Task: estimate the DFT-r2SCAN result for the (0001) surface of Ti3Au2C2 in R-3m.
Answer: work function 3.87 eV

Q: What does r2SCAN+rVV10 give for a (0001)-oriented hexagonal ordered Ta1.5Nb0.5S3 surface in P6_322, #182?
A: The surface energy per unit area is 1.33 J/m².

Task: estimate the DFT-r2SCAN result for rhombohedral lanthanum gold oxide LaAuO2 in R-3m, #166.
Answer: net magnetization 0.00 μ_B/atom

Q: What does r2SCAN+rVV10 give for Ba3Pt2 in R-3?
A: The incompressibility is 36 GPa.

Task: estimate the PBEsol ΔSCF, scaled to measurement result for Gd3O(CO3)3(OH) in C2.
Answer: estimated E_abs (Ce³⁺, lowest 4f→5d) 3.56 eV

Task: estimate the r2SCAN+rVV10 result for hexagonal Ca-Sc-Mg compound CaSc3Mg2 in P-6m2, #187.
Answer: ΔEf 0.09 eV/atom

Q: What does r2SCAN+rVV10 give for orthorhombic Br2Ge3I4 in Fdd2, #43?
A: The incompressibility is 12 GPa.

Q: What does DFT-HSE06 give for hexagonal O8SiSn6 in P6_3mc, #186?
A: The computed minimum vertical gap between the valence and conduction bands is 2.58 eV, the density is 5.21 g/cm³ and the decomposition energy ΔEd (compound minus competing phases) is 49 meV/atom.

Q: What does DFT-r2SCAN give for tetragonal barium manganese tungsten oxide Ba2MnWO8 in I-4, #82?
A: The ΔEf is -2.51 eV/atom.

Task: estimate the rev-vdW-DF2 result for cubic As2S9 in I2_13, #199.
Answer: density 0.74 g/cm³ and decomposition energy ΔEd (compound minus competing phases) 165 meV/atom

Q: What does r2SCAN+U give for orthorhombic AsFe2O8V in Amm2, #38?
A: The density is 4.28 g/cm³ and the decomposition energy ΔEd (compound minus competing phases) is 6 meV/atom.

Q: What does DFT-r2SCAN give for tetragonal cesium copper oxide CsCu6O8 in P4_2/nmc, #137?
A: The computed E_gap is 0.64 eV.

Q: What does r2SCAN with spin-orbit coupling give for wurtzite aluminium arsenide?
A: The energy separation between the valence-band maximum and the split-off band in r2SCAN is 0.299 eV, the valence-band-edge spin splitting calculated with r²SCAN is 0.000 meV, the linear spin-splitting coefficient at the valence band maximum (r2SCAN) is 0.00 eV Å, the Rashba contribution to the spin texture at the valence band edge (r2SCAN) is 0.00 % and the CB-edge spin splitting Δc from r2SCAN is 0.000 meV.

Q: What does r2SCAN+rVV10 give for the (105) face of tetragonal silver monoiodide (AgI) in I4/mmm, #139 (remark: perhaps lowered by a distortion)?
A: The surface energy per unit area is 0.29 J/m².

Q: What does DFT-r2SCAN give for rhombohedral strontium zirconium nitride SrZr3N4 in R-3m, #166?
A: The net magnetization is 0.00 μ_B/atom.

Task: estimate the r2SCAN+U+rVV10 result for monoclinic nickel molybdenum oxide Ni3Mo4O15 in Cc, #9.
Answer: density 5.66 g/cm³

Q: What does r2SCAN, against HSE06's band edges give for a lithium interstitial (Li_i) in rhombohedral AlBiO6PbTi in R3m, #160?
A: The donor level below the CBM is 0.72 eV and the depth of the deepest CTL from the closest band edge is 0.72 eV.

Task: estimate the DFT-r2SCAN result for a (010)-oriented orthorhombic Y-Rh-Sn compound Y5RhSn4 surface in Cmcm, #63.
Answer: work function 3.00 eV

Task: estimate the DFT-r2SCAN result for hexagonal As2CuF2GaLa4 in P-6m2, #187.
Answer: density 6.17 g/cm³, decomposition energy ΔEd (compound minus competing phases) 33 meV/atom, cohesive energy 5.06 eV/atom and density of states at the Fermi level 0.37 per eV per atom

Q: What does DFT-r2SCAN give for hexagonal BiC2Ta2Ti2 in P6_3/mmc, #194?
A: The computed E_gap is 0.00 eV.

Q: What does DFT-r2SCAN give for cubic dysprosium thulium oxide DyTm3O6 in Ia-3, #206 (remark: 4f moments left out)?
A: The net magnetization is 0.00 μ_B/atom.

Task: estimate the r2SCANh result for wurtzite-derived MoN4Zn3.
Answer: ΔEf -0.36 eV/atom

Task: estimate the DFT-r2SCAN result for the (010) surface of Bi2Ge2O7 in C2/m.
Answer: surface energy per unit area 0.46 J/m²

Q: What does r2SCAN+U give for MgV3O4 in I4/mmm?
A: The incompressibility is 182 GPa.

Task: estimate the r2SCAN+rVV10 result for rhombohedral CsN3O2Sc4 in R-3m, #166.
Answer: net magnetization 0.00 μ_B/atom

Q: What does r2SCANh give for monoclinic BiNaNiO6W in P2_1, #4?
A: The ΔEf is -1.88 eV/atom.

Task: estimate the r2SCAN+rVV10 result for SrGaSbO in R3m.
Answer: volume per atom 23.4 Å^3/atom

Task: estimate the r2SCAN, against HSE06's band edges result for Te on I's site in Al4P2I3Br3 in I-4.
Answer: donor level below the CBM 3.08 eV, acceptor charge transition level referenced to the VBM 1.12 eV, depth of the deepest CTL from the closest band edge 1.12 eV, defect PL peak position 1.55 eV and classical carrier capture barrier ΔEb 1.46 eV

Q: What does DFT-r2SCAN give for cubic Pt-Cd compound PtCd4 in Im-3m, #229 (NSP calculation)?
A: The volume per atom is 24.1 Å^3/atom.

Task: estimate the DFT-r2SCAN result for rock-salt calcium monosulfide in Fm-3m, #225.
Answer: net magnetization 0.00 μ_B/atom

Q: What does DFT-r2SCAN give for trigonal barium zinc arsenide BaZn2As2 in P-3m1, #164?
A: The volume per atom is 24.2 Å^3/atom.
In experiments on BaZn2As2 (Pnma), the volume is 23.19 Å³/atom (diffraction).

Task: estimate the r2SCAN+rVV10 result for InAlO2 in R-3m.
Answer: ΔEf -2.44 eV/atom